DFT results

We ran rev-vdW-DF2 on WSe2 (P-6m2) (+3% biaxial strain in the (0001) plane) and found that its volume is 22.3 Å³/atom. Experimentally, unstrained WSe2 (P63/mmc) has a volume of 20.26 Å³/atom (diffraction).
When Ga2InNAsP (Pm) (Pm order with 56% unlike pairs) is calculated with DFT-r2SCAN, the volume is 19.4 Å³/atom.
We ran vdW-DF2 on Zn3P2 (R-3c) and found that its volume is 20.5 Å³/atom. Experiment gives Zn3P2 (P42/nmc) a volume of 18.59 Å³/atom (diffraction).
When L12 Rh3Ta (Pm-3m) is calculated with WC, the volume is 14.4 Å³/atom. In the lab, it shows a volume of 14.38 Å³/atom (diffraction).
We ran r2SCAN+D3(BJ) on TiSn2S4Se2 (Cm) and found that its volume is 23.2 Å³/atom.
We ran DFT-PBEsol on Al5CoPt4 (P4/mmm) and found that its volume is 13.7 Å³/atom.
We ran DFT-PBEsol on La2AgSi (Fm-3m) and found that its volume is 25.4 Å³/atom.
When Bi2CoZr3Hf3 (P-62m) is calculated with AM05, the volume is 21.0 Å³/atom.
We ran SOGGA11 on γ′-Co3Ti (+1.6% uniaxial strain along [111]) and found that its volume is 12.4 Å³/atom. In experiments on unstrained Co3Ti (Pm-3m), the volume is 11.80 Å³/atom (diffraction).
When Ni8W (I4/mmm) is calculated with DFT-PBEsol, the volume is 10.9 Å³/atom.
We ran DFT-HSE06 on TiGeO4 (I-4) and found that its volume is 21.5 Å³/atom.
We ran GFN1-xTB (tight binding) on GaAl7P2As6 (Pm) and found that its volume is 21.7 Å³/atom.
We ran DFT-r2SCAN on ZrNbSi2Bi2 (P4mm) (+1.2% uniaxial strain along [001]) and found that its volume is 20.7 Å³/atom.
When In2ZnAg (R-3m) (+1.2% biaxial strain in the (0001) plane) is calculated with DFT-HSE06, the volume is 21.3 Å³/atom.
We ran PET-OMat-S (machine-learned potential) on PbV6Ta4Si (P-3m1) and found that its volume is 15.7 Å³/atom.
We ran Stillinger-Weber (force field) on greenockite (CdS) (+2% biaxial strain in the (10-10) plane) and found that its volume is 25.6 Å³/atom. Experiment gives unstrained CdS (P63mc) a volume of 25.12 Å³/atom (diffraction).
We ran OFR2 on Y2Pd3ZnSi4 (P-4m2) (-1% biaxial strain in the (001) plane) and found that its volume is 16.8 Å³/atom.
We ran DFT-PBEsol on W (Fd-3m) and found that its volume is 16.3 Å³/atom. When W (Im-3m) is measured, the volume is 15.85 Å³/atom (298 K, diffraction).
When VNbO5 (P4/nmm) is calculated with DFT-r2SCAN, the volume is 13.4 Å³/atom.
We ran EAM (force field) on Al2Cu3Ti3Ni2 (Pm) and found that its volume is 14.4 Å³/atom.
When SnCu2SiCl12 (P-1) is calculated with DFT-r2SCAN, the volume is 25.3 Å³/atom.
We ran SevenNet-0 (machine-learned potential) on Y2Pt4ZnGa3 (P-4m2) (-3.6% uniaxial strain along [110]) and found that its volume is 18.5 Å³/atom.
When USb (Fm-3m) is calculated with HISS, the volume is 33.4 Å³/atom. As measured, it has a volume of 29.66 Å³/atom (diffraction).
When Sc5Sb4Te (I4/m) is calculated with SOGGA, the volume is 24.2 Å³/atom.